Simulation summary

Crystal  Space group  Case  experiment  Method  Remark  Semilocal ionisation energy [eV]  Semilocal electron affinity [eV]
BaSb$_2$(PO$_4$)$_4$  No. 148  (0001) surface plane  -  r2SCAN+rVV10  -  10.34  7.74
Cs$_2$MgGeTe$_2$S$_2$  No. 113  (110) surface plane  -  DFT-r2SCAN  -  3.30  1.34
BiZnReO$_7$  No. 147  (0001) surface plane  -  r2SCAN+rVV10  -  9.29  7.70
La$_2$MgSiN$_4$  No. 11  (010) surface plane  -  r2SCAN+rVV10  -  5.44  4.00
CsLaTh2O6  P21/m  (001) surface  -  DFT-r2SCAN  -  2.12  -1.39
ordered Cd$_{0.5}$Zn$_{0.5}$O  No. 33  (100) surface plane  -  r2SCAN+rVV10  -  5.88  5.45
Na$_2$VCl$_6$  No. 148  (0001) surface plane  -  r2SCAN+rVV10  -  7.16  6.61
RbBiSe$_2$  No. 194  (0001) surface plane  -  r2SCAN+rVV10  -  1.90  0.51
ordered BaSe$_{0.5}$S$_{0.5}$  No. 166  (10$\bar{1}$4) surface plane  -  DFT-r2SCAN  -  4.54  2.12
LiCd$_2$AlTe$_4$  No. 31  (110) surface plane  -  r2SCAN+rVV10  -  5.66  3.54
ordered Sr$_{0.5}$Ca$_{0.5}$O$_2$  No. 5  (100) surface plane  -  DFT-r2SCAN  -  5.07  1.37
NdThGeTaO$_8$  No. 82  (001) surface plane, against: SiC  -  DFT-r2SCAN  4f levels left out  7.34  2.61
Bi$_2$Zr$_5$O$_{13}$  No. 14  (010) surface plane  -  DFT-r2SCAN  -  5.69  2.75
La$_4$Y$_2$O$_9$  No. 12  (20$\bar{1}$) surface plane  -  DFT-r2SCAN  -  5.95  2.04
La$_4$Nd$_2$O$_9$  No. 164  (0001) surface plane, against: Si  -  DFT-r2SCAN  about 0.4 eV less on a face of like energy; 4f levels left out  5.70  1.47
Sc$_4$Al$_2$O$_9$  No. 165  (01$\bar{1}$2) surface plane  -  DFT-r2SCAN  -  6.18  1.28
TaSe$_2$Br$_2$  No. 12  (001) surface plane, against: TiO2  -  r2SCAN+rVV10  -  5.15  4.28
Nb2SeS5  P-1  (001) surface, against: TiO2  -  r2SCAN+rVV10  -  5.02  4.56
V$_2$F$_9$  No. 14  (001) surface plane  -  r2SCAN+rVV10  -  8.62  7.10
Na$_2$Ba$_2$O$_3$  No. 166  (0001) surface plane  -  r2SCAN+rVV10  about 0.6 eV more on a face of like energy  2.77  -0.38
Ni6Ta2Mo2O17  R32  (0001) surface  -  r2SCAN+U+rVV10  -  8.72  5.46
Ca$_2$MgMn$_2$(CN$_2$)$_5$  No. 12  (51$\bar{1}$) surface plane, against: CdTe  -  DFT-r2SCAN  -  4.28  1.62
K$_2$WS$_4$  No. 62  (001) surface plane, against: water  -  r2SCAN+rVV10  -  5.18  3.21
Rb$_2$LuScO$_4$  No. 51  (100) surface plane  -  r2SCAN+rVV10  -  1.19  -2.62
CsNdTe$_2$  No. 166  (10$\bar{1}$4) surface plane  -  r2SCAN+rVV10  4f levels left out  4.49  3.05
AlGeAsO$_6$  No. 102  (100) surface plane  -  r2SCAN+rVV10  -  8.64  5.90
calcium metaphosphate (CaP$_2$O$_6$)  No. 15  (110) surface plane  -  r2SCAN+rVV10  -  7.26  0.80
K$_3$Al$_2$SbTe$_3$  No. 5  (100) surface plane, atoms: as cut  -  r2SCAN+rVV10  -  2.22  0.28
Ni4MnRe2As4TeO26  P3  (0001) surface  -  r2SCAN+U+rVV10  -  9.24  6.73
nickel molybdate (NiMoO$_4$)  No. 148  (0001) surface plane  -  r2SCAN+U+rVV10  -  8.84  5.65
tungsten disulfide (WS$_2$)  No. 187  (0001) surface plane, against: water  WS2 (R3m): ionisation energy = 5.74 eV (film, 1 layer), electron affinity = 3.62 eV (film, 1 layer, inverse photoemission with UPS)  r2SCAN+rVV10  -  5.38  4.08
NiReSbO$_7$  No. 147  (0001) surface plane  -  r2SCAN+U+rVV10  -  9.27  5.80